Simulation summary

CuScO2, doped with 10^20.3 cm⁻³ Mg, grown at 1100 °C with anion share 0.5 and copper share 1; VASP (PBEsol with hybrid band edges) (remark: in holes, at the solubility limit); log10 of the doping limit per cm³ 19.32
tetragonal AcTiRh in P4/nmm, no. 129; r2SCAN; volume 23.8 Å³/atom
orthorhombic La$_2$CoGe in Pmmn, no. 59; r2SCAN; density 6.47 g/cm³; energy above competing phases 145 meV/atom; cohesive energy 4.56 eV/atom; states at Fermi level 0.63 per eV per atom
monoclinic CrUO$_5$(SO$_4$) in P2$_1$/c, no. 14; r2SCAN+rVV10; density 4.06 g/cm³; energy above competing phases 69 meV/atom; cohesive energy 5.29 eV/atom
Pr2Co2Si2I in P-4m2; r2SCAN; energy above competing phases 2 meV/atom; states at Fermi level 0.39 per eV per atom
Sr2FeH6 in Fm-3m; r2SCAN; density 3.88 g/cm³; energy above competing phases -140 meV/atom; cohesive energy 3.05 eV/atom
Zn-doped (10^19.3 cm⁻³) GaP alloyed with 35% GaAs and grown at 1000 °C with an anion share of 0.45; HSE (33% exact exchange) defect energies in mass action (remark: in holes, at the solubility limit); log10 of the doping limit per cm³ 19.71
langbeinite-type Cs$_2$Mg$_2$W$_3$O$_{12}$; r2SCAN+rVV10; volume 16.7 Å³/atom; vs lab value: volume 16.94 Å³/atom (296 K, diffraction)
Si-polar (111) surface of zinc-blende SiC with a mixed monolayer (⅓ OH, ⅔ H) under an applied strain of −1%; our DFT code (LDA); grafting energy -0.296 eV per site
Y2O2ICl in P4mm, face: (0 0 1); r2SCAN+rVV10, with faces that a learned potential relaxed and DFT didn't; formation energy of a 5 nm particle, from slabs that a learned potential relaxed and DFT didn't -3.163 eV per atom
(01$\bar{1}$2)-oriented rhombohedral La$_2$YRh$_2$ surface in R$\bar{3}$, no. 148; r2SCAN+rVV10; work function 2.86 eV
YNiIn2 in Cmcm; r2SCAN; density 7.61 g/cm³; energy above competing phases -27 meV/atom; cohesive energy 3.93 eV/atom; states at Fermi level 0.41 per eV per atom
LaTe3 in Cmcm; rev-vdW-DF2; volume 32.1 Å³/atom
tetragonal ThRu$_2$Si$_2$ in I4/mmm, no. 139; r2SCAN; density 9.44 g/cm³; cohesive energy 6.57 eV/atom; states at Fermi level 0.45 per eV per atom
rhombohedral ThZrIr$_2$Sb$_2$ in R3m, no. 160; HSE06; calculated band gap 1.37 eV
(10$\bar{1}$1)-oriented hexagonal SrBe$_3$O$_4$ surface in P$\bar{6}$2c, no. 190; r2SCAN+rVV10; surface energy 1.52 J/m2
AgGeCl3 in R3; r2SCAN+rVV10; net magnetic moment 0.00 μB/atom
monoclinic AlHF$_2$ in Cc, no. 9; r2SCAN; formation energy -2.57 eV/atom
(110)-oriented cubic YWTc$_2$ surface in Fm$\bar{3}$m, no. 225; r2SCAN+rVV10; surface energy 2.33 J/m2
AlN: AlN with 2 C and 1 H added, structure edc5d4; our DFT code (PBEsol); energy from the start -4.25 eV
SnSe:Na ([Na] = 10^19.45 cm⁻³, growth temperature 200 °C, anion share 1); HSE (33% exact exchange) defect energies in mass action; log10 of the holes per cm³ 19.45; log10 of the compensating charge per cm³ 15.37; log10 of the solubility per cm³ 18.07; supersaturation 0.272 eV
tetragonal Ba$_2$Ru$_3$ZnP$_4$ in P4/nmm, no. 129, temperature: 1600; PET-MAD; difference between the largest and the smallest expansion along the cell's axes, from 300 K to 1600 K, in dynamics under a universal potential 1.2 10⁻⁶/K
LAU-type SiO$_2$ containing 6 sulfur bridges; r2SCAN-D4; density 1.91 g/cm³
(Cd, Te)-codoped GaSe (10^18.2 and 10^20.5 cm⁻³, respectively) grown at 900 °C and an anion share of 1; VASP (PBEsol with hybrid band edges); log10 of the holes per cm³ 16.68; acceptor level 0.177 eV; log10 of the solubility per cm³ 17.96; supersaturation 0.102 eV